Computed values

| Crystal | Symmetry | System | expt. | Theory | Remark | Calculated band gap [eV] |
|---|---|---|---|---|---|---|
| ScInGa2O6 | No. 146 | +1.5% biaxial strain in the (0001) plane, other dimensions held | - | PBE | - | 2.37 |
| ordered SbTe0.5Se0.5 | No. 156 | -1% biaxial strain in the (0001) plane | - | r2SCAN+D4 | doubtful: the gap is so narrow that the bands may be crossed or inverted | 0.10 |
| AlBN2 | No. 156 | at 8 GPa | - | GW (G0W0 from PBE) | - | 5.54 |
| Nb3VO8 | Cmmm | -3% uniaxial strain along [010], other dimensions held | - | HSE06 | not the ground state | 0.00 |
| GaSe | - | two-dimensional (2D) nanosheet | - | HSE06@PBE | - | 2.99 |
| BaPbZr2O6 | No. 38 | - | - | PBEsol | - | 3.43 |
| TiO2 | No. 154 | - | TiO2 (tetragonal): band gap = 3.05 eV | GW (G0W0 from PBE) | - | 5.64 |
| GaS | No. 187 | - | GaS (2H beta layered hexagonal, P63/mmc): band gap = 2.58 eV (300 K, optical absorption) | PBE+D3(BJ) | - | 1.56 |
| wurtzite BeTe | P63mc | -0.75% biaxial strain in the (0001) plane | unstrained BeTe (F-43m): band gap = 2.8 eV (indirect) | RPBE | - | 2.36 |
| InGaS2 | P63mc | - | - | HSE06@PBE | - | 1.78 |
| Ti3Ta2NbC6 | P3m1 | +1.6% biaxial strain in the (0001) plane | - | PBEsol | - | 0.00 |
| Sr2AgAuAs2 | No. 187 | - | - | optB88-vdW | - | 0.00 |